Computed values

At the DFT-PBEsol level, Sc2SiO5 (space group Pnma) shows a volume of 12.7 Å3/atom.
According to DFT (r2SCAN), Sc$_{2}$AgZn (space group No. 51) (biaxial ε$_{∥}$ = +0.5%, (001) plane) has a volume of 19.4 Å3/atom.
According to DFT (r2SCAN), Ti$_{2}$GaC MAX phase (space group No. 194) (-1.2% axial strain in the [0001] direction) has a volume of 13.5 Å3/atom.
At the rVV10 level, C9H7Bi3 (space group P-1) shows a volume of 13.5 Å3/atom.
At the DFT-PBEsol level, Pt$_{3}$SSe$_{3}$Te$_{2}$ (space group No. 8) (biaxial ε$_{∥}$ = -1%, (001) plane) shows a volume of 20.9 Å3/atom.
At the r2SCAN+D3(BJ) level, LaH$_{2}$Br (space group No. 166) shows a volume of 18.5 Å3/atom.
At the r2SCAN+D3(BJ) level, HfH2Te2 (space group C2/m) (remark: doubtful) shows a volume of 25.0 Å3/atom.
At the DFT-PBEsol level, KBiHf2O6 (space group Amm2) shows a volume of 13.9 Å3/atom.
According to DFT-PBEsol, SrCrPO$_{2}$ (space group No. 123) (pressurized to 4 GPa) has a volume of 13.3 Å3/atom.
According to DFT-PBEsol, KAu2AsO4 (space group I222) has a volume of 17.0 Å3/atom.
At the DFT-PBEsol level, Sn$_{2}$Cd$_{2}$SeTe$_{3}$ (space group No. 139) shows a volume of 27.6 Å3/atom.
According to MACE-MPA-0 (machine-learned potential), Hf$_{4}$N (space group No. 64) has a volume of 18.5 Å3/atom.
At the DFT (LDA) level, TaPd$_{7}$ (space group No. 12) shows a volume of 14.3 Å3/atom.
According to SevenNet-0 (machine-learned potential), NaYSSe (space group No. 160) has a volume of 24.5 Å3/atom.
According to hybrid DFT (HSE06), Na$_{2}$SnBrI$_{3}$ (space group No. 107) (pressurized to 3 GPa) has a volume of 37.0 Å3/atom.
According to PET-MAD-S 1.6 (machine-learned potential), Hg$_{5}$Se$_{4}$Te (space group No. 160) (biaxial ε$_{∥}$ = -1.5%, (0001) plane) has a volume of 30.4 Å3/atom.
At the hybrid DFT (HSE06) level, LiBa$_{2}$CuAs$_{2}$ (space group No. 187) shows a volume of 26.1 Å3/atom.
At the DFT-PBEsol level, NpSb$_{2}$ (neptunium diantimonide) (space group No. 129) (remark: not the ground state) shows a volume of 25.7 Å3/atom.
At the DFT (r2SCAN) level, Au$_{6}$InSb (space group No. 25) (+1.5% axial strain in the [100] direction) shows a volume of 19.0 Å3/atom.
According to DFT (r2SCAN), Hf$_{2}$FeN (space group No. 166) has a volume of 14.4 Å3/atom.
According to DFT (LDA), MoSi2-type Au$_{2}$Al has a volume of 15.7 Å3/atom.
According to DFT (r2SCAN), Hf2V2C3N (space group R-3m) has a volume of 10.5 Å3/atom.
According to HISS, Sr2FeCuO4 (space group C2/m) (at 4.5 GPa) has a volume of 14.1 Å3/atom.
According to SevenNet-0 (machine-learned potential), FeB (iron monoboride) (space group No. 62) has a volume of 8.0 Å3/atom. Experimentally, FeB (Pnma) has a volume of 8.23 Å³/atom (300 K, diffraction).